When Zn3WN4 (space group I-42m) (-2% biaxial strain in the (100) plane) is calculated with PET-OMat-S (machine-learned potential), the volume is 12 Å³ per atom.
When BaZrAs2O8 (space group P-3) is calculated with HSE06, the volume is 16 Å³ per atom.
We ran PBEsol on CsMgSbBr6 (space group P312) (at 6 GPa) and found that its volume is 30 Å³ per atom.
When Si5C3 (space group #121) is calculated with SevenNet-l3i5 (machine-learned potential), the volume is 13 Å³ per atom.
When VCrPt4 (space group #47) (+3% [010] uniaxial strain) is calculated with HSE06 (remark: doubtful: the cells may be in different spin or electronic states, so their differences needn't come from the stated change), the volume is 15 Å³ per atom.
When Ga2AlP2As (space group #8) (-0.8% [100] uniaxial strain) is calculated with PBEsol, the volume is 21 Å³ per atom.
We ran LDA on V3B2 (space group #127) and found that its volume is 9 Å³ per atom. When it is measured, the volume is 10.02 Å³/atom (diffraction).
We ran r2SCAN on AgPbBrCl2 (space group #6) and found that its volume is 34 Å³ per atom.
We ran PBEsol+D3 on Cs2GeCl5Br (space group #107) and found that its volume is 28 Å³ per atom.
When NaCl-type BaO (P = 4 GPa) is calculated with AFQMC, the volume is 20 Å³ per atom.
We ran HSE06 on Pb2HgSeS2 (space group #15) and found that its volume is 27 Å³ per atom.
When L21 FeCo2Sn is calculated with PET-OMat-S (machine-learned potential), the volume is 13 Å³ per atom.
When ε-Fe3N is calculated with r²SCAN+rVV10, the volume is 10 Å³ per atom. Experiment gives Fe3N (P6322) a volume of 10.58 Å³/atom (diffraction).
We ran HSE06 on Ca2NiPtGa (space group #44) (P = 4.5 GPa) and found that its volume is 19 Å³ per atom.
When Ta2TiWC2 (space group P3m1) is calculated with MACE-MPA-0 (machine-learned potential), the volume is 13 Å³ per atom.
When Cu2Sb-type MnAlGe (space group #129) is calculated with PBEsol, the volume is 14 Å³ per atom. Experiment gives it a volume of 15.15 Å³/atom (diffraction).